According to RPBE, the (0001) surface of beta-Si3N4 (P63/m) (5.9 Å film) has a calculated min. direct gap of 2.226 eV. When bulk Si3N4 (cubic spinel, Fd-3m) is measured, the band gap is 4.8 eV (powder, soft X-ray absorption and emission spectroscopy).
According to PBE, a (100) film of TiAl4 (about 11 Å thick ({210} on the underlying cubic axes), with Ag for the outermost Al) has a work function Φ of 4.37 eV.
At the PBE level, potassium tantalum niobium oxide (K₃Ta₂NbO₉) (P4/mmm) shows a calculated maximum gap around the Fermi energy of 1.516 eV and a calculated energy gap between occupied and unoccupied states of 1.516 eV.
At the revPBE level, a free-standing 2D crystal of rhenium tungsten sulfide (ReWS₄) shows a near-Fermi-level density of states (DOS, window half-width ≈ 0.4 eV) of 0.394 states/eV per atom.
At the r2SCAN+D3(BJ) level, indium gallium selenide (InGaSe₂) (P3m1) shows a CBM effective mass of 0.11 m₀.
According to revTPSS, Ca₃As₂O₈ (R3̄m) (remark: doubtful: it includes the strain energy of another functional's geometry) has an E_f of -2.27 eV atom⁻¹. In the lab, Ca3As2O8 (R3c) shows a formation enthalpy of -3298.7 kJ/mol (single crystal, 298 K).
At the PBE level, BaAlBTiO₆ (R3) shows an average electronic part of the relative permittivity of 3.426, a static refractive index n(0) averaged over directions of 1.851 and a birefringence (ne − no) of -0.193.
According to r2SCAN+D3(BJ), the point defect As_S (site 1 of 5) in Hf₃S₅Se (P3m1) (1 out of 20) has a calculated energy gap between occupied and unoccupied states of 0.000 eV.
At the r²SCAN level, the point defect Te_Pb⁰ (site 2 of 4) in Pb₄CdSTe₄ (Cm) (30-atom supercell, elemental reference states) shows a defect formation energy of 2.02 eV.
At the PBEsol level, the (101̄0) surface of zirconium tantalum carbide (ZrTa₂C₃) (P3̄m1) (slab thickness = 8.3 Å) shows an E_surf of 3.95 J/m^2.
At the PBE level, the point defect Taᵢ⁰ in sodium tantalum niobium oxide (Na₂TaNbO₆) (R3) (cell size N_atoms = 40) shows a net spin magnetisation per cell of 1 μ_B and a largest atomic spin magnetic moment of 0.389 μ_B.
According to r2SCAN+rVV10, a free-standing 2D crystal of hafnium zirconium niobium telluride (HfZrNbTe₆) (Cm) (2 layers thick) has a near-Fermi-level density of states (DOS, window half-width ≈ 0.2 eV) of 0.457 states/eV per atom.
At the PBEsol level, Mg4S2TeSe (Pm) shows a V/N of 25.8 Å3/atom.
According to r²SCAN, a neutral P vacancy in Al3GaP4 (P-43m) (32-atom cell) has a calculated maximum gap around the Fermi energy of 1.044 eV and a calculated energy gap between occupied and unoccupied states of 0.000 eV.
According to PBEsol, the point defect Te_Cl in Rb₂ClI (P4/mmm) (1 out of 8) has an energy of substitution of 3.23 eV.
At the PBEsol level, Al4B4As5PSb2 (P1) shows a V/N of 18.7 Å3/atom.
According to r²SCAN, the point defect Va_W⁰ (site 2 of 2) in hafnium tungsten carbide (Hf₃W₃C₅) (Cm) (33-atom supercell, elemental reference states) has a defect formation energy of 2.86 eV.
According to PBEsol, the point defect Te_As in a sheet of Fe₂AsI (25% Te doping) (remark: doubtful) has a work function Φ of 5.07 eV.
At the r²SCAN level, the (110) surface of CdO (Fm-3m) (8.3 Å film) shows a mean nearest-neighbor separation of 2.297 angstrom, a z_max − z_min of the slab's atomic positions of 6.520 angstrom and a shortest interatomic distance of 2.272 angstrom.
At the MS2 level, the point defect Sn_Sb in zinc antimonite (P4₂/mbc) (1 out of 8) shows a largest atomic spin magnetic moment of 0.320 μ_B.
At the PBEsol level, the tetragonal barium peroxide(001) surface (slab thickness = 13.7 Å) shows an IP of 4.41 eV.
At the PET-OMat-S (machine-learned potential) level, yttrium scandium iron antimonide (Y₃Sc₃FeSb₂) (Amm2) shows a V/N of 24.5 Å3/atom.
According to PBEsol, hcp copper (at a (0001) biaxial strain of +2%) has a unit-cell parameter a of 2.564 angstrom and a lattice parameter c of 4.079 angstrom.
According to LDA, a (001) film of GdSb (about 9 Å thick, with La for the outermost Gd) (remark: doubtful) has a work function Φ of 3.59 eV.